As measured, Cu (Fm-3m) has a volume of 11.81 Å³/atom (diffraction). According to DFT-r2SCAN, Cu has an average volume per atom of 11.5 Å³ per atom.
At the r2SCAN+D3(BJ) level, Bi2O3 (Fd-3m) (remark: without LO-TO splitting) shows a highest phonon wavenumber at q = 0 (without LO–TO splitting) of 631 cm^-1.